Computed values

compound & space group & system & method & remark & result & lab value \\
\hline
Ta3NaK2O9 & P-3m1 & - & r²SCAN & without LO-TO splitting & highest optical phonon frequency at Γ 928 cm-1 & - \\
niobium disulfide (NbS2) & P63/mmc & - & HSE06+D3(BJ) & without LO-TO splitting & highest optical phonon frequency at Γ 448 cm-1 & NbS2 (3-layer polytype, R3m): highest zone-centre phonon = 450 cm⁻¹ (Raman spectroscopy) \\
GaIn2N3 & P-3m1 & 15 GPa & PET-MAD-S 1.6 (machine-learned potential) & - & κl,avg (300 K) 12.01 W/m·K; basal-plane (⊥ c) lattice thermal conductivity at T = 300 K 11.06 W/m·K; c-axis phonon thermal conductivity κph at T = 300 K 13.92 W/m·K; isotropic average of the lattice thermal conductivity tensor at 300 K in the absence of isotopic disorder 12.05 W/m·K & - \\
SnCd2GeP4 & I-4 & (100) biaxial strain, ε = +2.4% & MACE-MPA-0+D3(BJ) (machine-learned potential) & without LO-TO splitting & highest optical phonon frequency at Γ 331 cm-1 & - \\
GaV2N MAX phase & - & - & GGA-PBEsol & - & basal-plane resistivity due to electron-phonon scattering at 300 K 20.82 μΩ cm; ρc (phonon-limited, 300 K) 61.73 μΩ cm; electron-phonon coupling constant λ 0.514; 300 K electron mean free path 3.825 nm & - \\
AlTi5 & P-6m2 & at 10 GPa & r²SCAN & without LO-TO splitting & highest optical phonon frequency at Γ 373 cm-1 & - \\
HfRuIrGa & F-43m & on the lattice of TiRuIrGa & PBEsol+SOC & - & DOS near EF (about ±0.2 eV) 0.076 states/eV per atom & - \\
Zn3Mg2Ca & P4/mmm & - & HSE & - & DOS near EF (about ±0.2 eV) 0.306 states/eV per atom & - \\
CrMgCa2O6 & I4/m & - & M06-SX & - & computed band gap 2.0 eV & - \\
Al4N3P & Cm & - & PET-MAD-S 1.6 (machine-learned potential) & - & modulus of rigidity (Hill average) 90.03 GPa; Young's modulus (Voigt–Reuss–Hill average) 227.8 GPa; frequency of the highest optical mode at Γ in the computed cell 663.0 cm-1; Poisson's ratio (Voigt–Reuss–Hill average) 0.265; empirical Vickers hardness estimate 13.59 GPa; polycrystalline longitudinal elastic wave velocity vl 9.717 km/s & - \\
TaNb3B4 & Cm & - & PBEsol+DMFT & - & computed band gap 0.0 eV & - \\
Ca2LiNSe & P4/mmm & - & GGA-PBEsol & - & θD^el 485.7 K & - \\